DFT results

compound, symmetry, case, experimental value, method, remark, ionization potential [eV]
Be₂CdSeTe₃Zn, "Cm, monoclinic", "(010) facet, 4.1 Å thick layer", -, HSE06@PBE, -, 6.1
Al₃As₂Bi, "I-4m2, tetragonal", "(100) facet, 10.4 Å thick layer", -, PBE, -, 4.5
ilmenite-type magnesium metagermanate, -, "(10-11) facet, 8.2 Å thick layer", -, r²SCAN, -, 6.2
NbO₅V, "Pmn2₁, orthorhombic", "(100) facet, 9.3 Å thick layer", -, r²SCAN, -, 7.1
ordered Cd₀.₅Zn₀.₅Se, "R3m, rhombohedral", "(11-20) facet, 8.4 Å thick layer", -, LDA, -, 5.8
Ga2AlP2As, P3m1, "(11-20) surface, 3.9 Å film", -, PBE+D3, -, 5.5
cuprite (copper(I) oxide), -, "(111) facet, 7.3 Å thick layer", "ionisation energy = 5.78 eV ((111) face, 90 K, 6 eV laser photoemission)", PBE+U+D3(BJ), -, 4.7
ordered Cd₀.₅Mg₀.₅O, "R-3m, rhombohedral", "(10-10) facet, 5.4 Å thick layer", -, HSE03, -, 4.6
tetragonal scheelite BVO, "I4₁/a, tetragonal", "(001) facet, 5.8 Å thick layer", -, LDA, -, 7.6
wurtzite cuprous chloride, -, "(10-10) facet, 9.9 Å thick layer", -, BLYP, -, 5.3
chalcopyrite silver thiogallate, "I-42d, tetragonal", "(110) facet, 6.1 Å thick layer", -, vdW-DF, -, 6.0
monoclinic InGaO3, C2/m, "(100) surface, 6.4 Å film", -, LDA, -, 7.1
LiSbO2, P4mm, "sheet, 1 layer", -, LDA, doubtful, 4.9
BeO₂Zn, "I-42d, tetragonal", "(110) facet, 7.5 Å thick layer", -, LDA, -, 6.7
Ga2NP, P3m1, "(11-20) surface, 3.5 Å film", -, PBEsol, -, 5.5
CuPt-ordered InAlP2, R3m, "(11-20) surface, 8.1 Å film", -, HSE06@PBE, -, 5.9
ordered Ge₀.₅Sn₀.₅O₂, "P2₁/c, monoclinic", "(001) facet, 10.3 Å thick layer", -, PBEsol, -, 7.2
BN, Fmm2, "sheet, 1 layer", -, HSE06@PBE, -, 6.6
InS, P63/mmc, "sheet, 3 layers", -, vdW-DF-C09, -, 5.9
AsSSbTe₂, "C2/m, monoclinic", "(010) facet, 6.1 Å thick layer", -, PBE, -, 4.7
rutile hafnia, "P4₂/mnm, tetragonal", "(001) facet, 4.8 Å thick layer", -, revTPSS, -, 4.7
low cristobalite (silicon dioxide), -, "(001) facet, 8.7 Å thick layer", SiO2 (amorphous): ionisation energy = 9.4 eV, PBEsol, -, 8.1
magnesium peroxide (MgO₂), "R-3m, rhombohedral", "(11-20) facet, 7.9 Å thick layer", -, PBE, -, 4.5
GaBN2, P3m1, "(11-20) surface, 8.6 Å film", -, HSE06@PBE, -, 6.0
wurtzite silicon carbide, -, "(10-10) facet, H-terminated 5.4 Å slab", -, PBE+D3(BJ), -, 5.1
AlIn₂N₅Sc₂, "Imm2, orthorhombic", "(010) facet, 9.1 Å thick layer", -, PBEsol, -, 4.2
InSb, -, "(110) film, about 12 Å thick", -, HSE06@PBE, -, 4.8
CdH₄MgO₄, "C2/m, monoclinic", "nanosheet, 1-layer", -, r2SCAN+D3(BJ), -, 4.4
chalcopyrite CuInSe2, I-42d, "(110) surface, 8.2 Å film", "CuInSe2 (I-42d): ionisation energy = 5.65 eV (single crystal, (011) face, photoelectron spectroscopy)", PBEsol, -, 5.0
Bi₄GeSnTe₈, "P-1, triclinic", "nanosheet, 2L", -, SCAN, -, 5.1
ordered Hf₀.₅Ti₀.₅O₂, "Pc, monoclinic", "(010) facet, 5.0 Å thick layer", -, vdW-DF-cx, -, 7.8
InCl, Cmcm, "(100) surface, 8.6 Å film", -, PBEsol, -, 5.1